{"compound": "YFeB4", "space_group": "Cmmm", "system": "non-spin-polarized", "method": "r2SCAN meta-GGA", "formation energy [eV/atom]": -0.57}
{"compound": "bismuth manganite", "space_group": "R3c", "method": "r2SCAN meta-GGA", "formation energy [eV/atom]": -1.67}
{"compound": "NiB", "space_group": "Pbca", "method": "r2SCAN meta-GGA", "formation energy [eV/atom]": -0.06, "measured": "NiB (Cmcm): formation enthalpy = -46 kJ/mol, or -0.2384 eV/atom (quoted from thermochemical reference data)"}
{"compound": "Ba3In2O5Cl2", "space_group": "I4/mmm", "method": "r²SCANh", "formation energy [eV/atom]": -2.53}
{"compound": "SrCaO2", "space_group": "Pmmn", "method": "r²SCAN+rVV10", "formation energy [eV/atom]": -3.13}
{"compound": "YIrBe", "space_group": "Pnma", "method": "r2SCAN meta-GGA", "formation energy [eV/atom]": -0.69}
{"compound": "TlCuW2O8", "space_group": "P2", "method": "r2SCAN meta-GGA", "formation energy [eV/atom]": -1.75}
{"compound": "Fe4GaMoO8", "space_group": "Cm", "method": "r²SCAN+U", "formation energy [eV/atom]": -1.76}
{"compound": "KSnP", "space_group": "R-3m", "method": "r²SCAN+rVV10", "formation energy [eV/atom]": -0.46}
{"compound": "Mg(OH)2·H2O", "space_group": "Cm", "method": "vdW-DF-cx", "formation energy [eV/atom]": -1.45}
{"compound": "Na2V2OS2", "space_group": "I4/mmm", "method": "r²SCAN+rVV10", "formation energy [eV/atom]": -1.56}
{"compound": "Mg9Bi10", "space_group": "R3m", "method": "r²SCAN+rVV10", "formation energy [eV/atom]": -0.20}
{"compound": "VReRuGe", "space_group": "P4/nmm", "method": "DFT (PBE)", "formation energy [eV/atom]": -0.22}
{"compound": "LaFeSi", "space_group": "P4/nmm", "system": "no spin", "method": "r²SCAN+rVV10", "formation energy [eV/atom]": -0.43}
{"compound": "Mn3N4", "space_group": "Fd-3m", "method": "r2SCAN meta-GGA", "formation energy [eV/atom]": -0.35}
{"compound": "PtRhF6", "space_group": "P-1", "method": "r2SCAN meta-GGA", "formation energy [eV/atom]": -1.54}
{"compound": "α-VO(SO4)", "space_group": "P4/n", "method": "r²SCAN+rVV10", "formation energy [eV/atom]": -1.96, "measured": "VO(SO4) (phase not stated): formation enthalpy = -1309 kJ/mol (298 K)"}
{"compound": "BaNiAc2O5", "space_group": "Immm", "method": "r²SCAN+U", "formation energy [eV/atom]": -2.92}
{"compound": "CrSi2O5", "space_group": "C2/m", "method": "r²SCAN+U", "formation energy [eV/atom]": -2.77}
{"compound": "NaAcTe2", "space_group": "Fm-3m", "method": "DFT (PBE)", "formation energy [eV/atom]": -1.27}
{"compound": "YCu3Ni4O12", "space_group": "Im-3", "method": "r2SCAN meta-GGA", "formation energy [eV/atom]": -1.30}
{"compound": "Pa3TiSb5", "space_group": "P63/mcm", "method": "r²SCAN+rVV10", "formation energy [eV/atom]": -0.70}
{"compound": "YAgAl", "space_group": "Imm2", "method": "r2SCAN meta-GGA", "formation energy [eV/atom]": -0.47}
{"compound": "Ag2SrZrO4", "space_group": "C2/m", "method": "DFT (PBE)", "formation energy [eV/atom]": -2.03}
{"compound": "Sr3Ir4Ga4", "space_group": "I-43m", "method": "r2SCAN meta-GGA", "formation energy [eV/atom]": -0.63}
{"compound": "CsMnF4", "space_group": "P4/mbm", "method": "r2SCAN meta-GGA", "formation energy [eV/atom]": -3.01}
{"compound": "CeRu2Si2", "space_group": "I4/mmm", "method": "r2SCAN meta-GGA", "formation energy [eV/atom]": -0.94}
{"compound": "D022 VPd3", "space_group": "I4/mmm", "method": "DFT (PBE)", "formation energy [eV/atom]": -0.26}
{"compound": "BaCuO2I", "space_group": "Cmcm", "method": "HSE06 hybrid DFT", "formation energy [eV/atom]": -1.50}
{"compound": "B1 lead(II) sulfide", "method": "DFT (PBE)", "formation energy [eV/atom]": -0.55, "measured": "formation enthalpy = -100 kJ/mol (298 K)"}
{"compound": "sodium hydrogen sulfide", "space_group": "P4/nmm", "method": "DFT (PBE)", "formation energy [eV/atom]": -0.68, "measured": "NaHS (R-3m): formation enthalpy = -56.76 kcal/mol"}
{"compound": "(CNCl)2(C2Cl4)", "space_group": "P-1", "method": "r²SCAN+rVV10", "formation energy [eV/atom]": 0.10}